DFT results

With DFT-PBEsol, we obtain for the (110) CaF2-type NiSi2 surface (3.8 Å thick film) a work function φ of 4.57 eV. Experiment gives NiSi2 (Fm-3m) a work function of 5.03 eV.
With DFT-r2SCAN, we obtain for a bismuth-on-molybdenum substitution (BiMo) in a sheet of MoTe2 (doped with 25% bismuth) (remark: doubtful) a work function φ of 4.67 eV.
With DFT-r2SCAN, we obtain for the (001) surface of FeB-type TiSi (space group Pnma) (19.9 Å film) a work function φ of 4.12 eV.
With DFT (LDA), we obtain for the (110) surface of CaBi2 (space group Cmcm) (9.1 Å film) a work function φ of 3.00 eV.
Calculations on a (100) film of PtPd (about 9 Å thick ({111} on the underlying cubic axes), with Au for the outermost Pd) with PW91 yield a work function φ of 5.61 eV.
Calculations on the (11-20) VC surface (space group P-6m2, No. 187) (7.0 Å thick film) with DFT-r2SCAN (remark: doubtful) yield a work function φ of 4.14 eV. Experimentally, VC (Fm-3m) has a work function of 3.85 eV (298 K).
With DFT-PBEsol, we obtain for the (001) surface of AuNiSn (space group I4/mmm) (6.3 Å film) a work function φ of 4.53 eV.
With DFT-PBE, we obtain for the (110) RuZnB4 surface (space group Pmm2, No. 25) (7.3 Å thick film) a work function φ of 4.45 eV.
Calculations on a freestanding sheet of ZrSeTe (space group P3m1, No. 156) (5-layer-thick film) with PBE+D3(BJ) (remark: doubtful) yield a work function φ of 4.88 eV.
Calculations on the (110) LaIrP surface (space group I41md, No. 109) (5.8 Å thick film) with DFT-PBE yield a work function φ of 3.23 eV.
With DFT (LDA), we obtain for the (11-20) GaVC2 surface (space group R3m, No. 160) (4.9 Å thick film) a work function φ of 4.38 eV.
With DFT-PBEsol, we obtain for the (11-20) surface of PbSiGe2 (space group P3m1) (6.3 Å film) a work function φ of 4.89 eV.
With DFT-PBEsol, we obtain for the (101) Na2Au surface (space group I4/mcm, No. 140) (6.5 Å thick film) a work function φ of 2.67 eV.
With DFT (LDA), we obtain for the (11-20) W2Ag surface (space group P-3m1, No. 164) (6.9 Å thick film) a work function φ of 4.92 eV.
Calculations on a freestanding sheet of BaZrTe6 (space group Amm2, No. 38) (1-layer slab) with PBE+D3(BJ) (remark: doubtful) yield a work function φ of 4.38 eV.
Calculations on the (111) CaF2-type CoSi2 surface (9.2 Å thick film) with DFT-PBE yield a work function φ of 5.20 eV. Experiment gives CoSi2 (Fm-3m) a work function of 4.77 eV (photoemission in ultrahigh vacuum).
With PBE+D3(BJ), we obtain for a fluorine-on-oxygen substitution (FO) (site 3 of 4) in a sheet of CuGaO2 (doped with 25% fluorine) (remark: doubtful) a work function φ of 5.03 eV.
Calculations on the (001) PtSn4 surface (space group Ccce, No. 68) (6.4 Å thick film) with DFT-PBEsol yield a work function φ of 4.24 eV. As measured, PtSn4 (orthorhombic PtSn4, Ccce) has a work function of 4.7 eV (film, (010) face, photoemission secondary electron cut-off).
With DFT-PBE, we obtain for the (001) WMo2Si6 surface (space group C222, No. 21) (19.7 Å thick film) a work function φ of 4.18 eV.
Calculations on the (010) Ag2CuSb surface (space group Pmn21, No. 31) (10.3 Å thick film) with DFT-PBEsol yield a work function φ of 4.54 eV.
With DFT-r2SCAN, we obtain for the (010) FeB-type YNi surface (space group Pnma, No. 62) (6.1 Å thick film) a work function φ of 3.52 eV.
With RPBE, we obtain for the (11-20) TaP surface (space group P-6m2, No. 187) (16.4 Å thick film) a work function φ of 4.01 eV.
Calculations on the (101) SrFe2As2 surface (space group I4/mmm, No. 139) (11.1 Å thick film) with DFT-PBEsol (remark: doubtful) yield a work function φ of 4.42 eV.
With DFT-PBEsol, we obtain for a (010) film of PtGe (about 7 Å thick, with Pd for the outermost Pt) a work function φ of 4.66 eV.